* 4H-SnS2 [P63mc], +1.12% shear strain between [1-100] and [0001]: r²SCAN+rVV10 energy relative to the unstrained structure 0.090 meV/atom, shear stress 0.110 GPa
* Hg2Zn3STe4 [R3m], on the lattice of Cd2Zn3STe4: r²SCAN (remark: doubtful: the gap is so narrow that the bands may be crossed or inverted) calculated minimum direct band gap 0.035 eV
* tetragonal Al2 Ga1 N3 [P4/nmm], (110)-plane biaxial strain: +2.4%, cell clamped out of plane: GGA-PBEsol calculated minimum direct band gap 2.001 eV; vs lab value: Al2 Ga1 N3 (alloy, P63mc): band gap = 4.87 eV (film, optical transmittance and reflectance)
* tetragonal As1 Cu2 Si1 Sr1 [I4mm]: DFT-LDA mean atomic volume 16.9 Å³ per atom
* monoclinic Au5 Ge1 [C2/m]: BEEF-vdW (remark: doubtful: it relaxed to a cell whose proportions differ from the given one's by over 8%) heat of formation 0.05 eV atom⁻¹
* trigonal Al1 Co2 Ge2 [P3̄m1], +2% biaxial strain parallel to (0001): r²SCAN mean atomic volume 13.6 Å³ per atom
* InAl2BSb4 [Amm2]: PET-MAD-S 1.6 (machine-learned potential) Debye temperature from elastic constants 273.3 K
* tetragonal Mg5 O1 Se4 [I4̄m2]: MACE-MPA-0+D3(BJ) (machine-learned potential) bulk modulus B0 54 GPa
* CuAlSn2O6 [R3], at 4 GPa: SevenNet-0 (machine-learned potential) mean atomic volume 11.0 Å³ per atom
* monoclinic S3 Se1 Sn1 V1 [Pm]: rev-vdW-DF2 density of states within about 0.2 eV of the Fermi energy 0.513 states/eV per atom, spin polarization ratio near the Fermi energy 64.60 %, largest single-site spin moment (m_max) 0.891 μ_B
* tetragonal Mg1 S4 Zn3 [P4̄m2]: r²SCAN+D3(BJ) one-third of the trace of the high-frequency dielectric tensor 4.958, orientationally averaged refractive index in the long-wavelength limit 2.227, birefringence Δn (ne − no) -0.027
* rhombohedral carbonyl sulfide [R3m], under 1.5 GPa pressure: DFT-LDA mean atomic volume 16.3 Å³ per atom
* orthorhombic B1 Ga3 Ti2 [Imm2]: AM05 density of states within about 0.4 eV of the Fermi energy 0.330 states/eV per atom
* ZrTi3Si4 [Cm], -2% uniaxial strain along [100]: r²SCAN density of states within about 0.2 eV of the Fermi energy 0.374 states/eV per atom, energy relative to the unstrained structure 3.433 meV/atom, uniaxial stress (+ tensile, − compressive) -3.485 GPa
* tetragonal Cd2 Mg3 Te6 Zn1 [P4̄m2]: GGA-PBEsol Debye temperature from elastic constants 177.0 K
* trigonal As1 Bi1 Ga1 In1 [P3m1]: HSE heat of formation -0.19 eV atom⁻¹
* rhombohedral Cl3 Si1 [R3̄], under 8 GPa pressure: HSE06+D3 calculated minimum direct band gap 6.204 eV
* orthorhombic Hf1 N2 Sc2 [Immm]: r²SCAN (remark: doubtful: two programs disagree under PBEsol) c 9.725 Å
* rhombohedral C1 Ge1 Y2 [R3̄m]: rMS-RPBEl (remark: doubtful: it includes the strain energy of another functional's geometry) heat of formation -0.54 eV atom⁻¹
* tetragonal Ca1 Mg1 Se2 [P4/mmm]: vdW-DF-C09 heat of formation -1.74 eV atom⁻¹
* AlB3N3As [R3m]: r²SCAN lowest zone-center optical phonon frequency (negative if imaginary) 110.2 cm^-1
* monoclinic C1 N2 Ti6 Zr3 [C2/m], (001)-plane biaxial strain: +2.4%, cell clamped out of plane: r²SCAN lowest zone-center optical phonon frequency (negative if imaginary) 113.7 cm^-1
* rhombohedral Ni2 O6 Sb1 Sc1 [R3], -1.5% biaxial strain parallel to (112̄0): vdW-DF2 (remark: not the ground state) net magnetization 0.40 Bohr magnetons per atom
* tetragonal Ca2 H5 Ir1 [I4mm]: GGA-PBEsol electron effective mass 0.62 m_0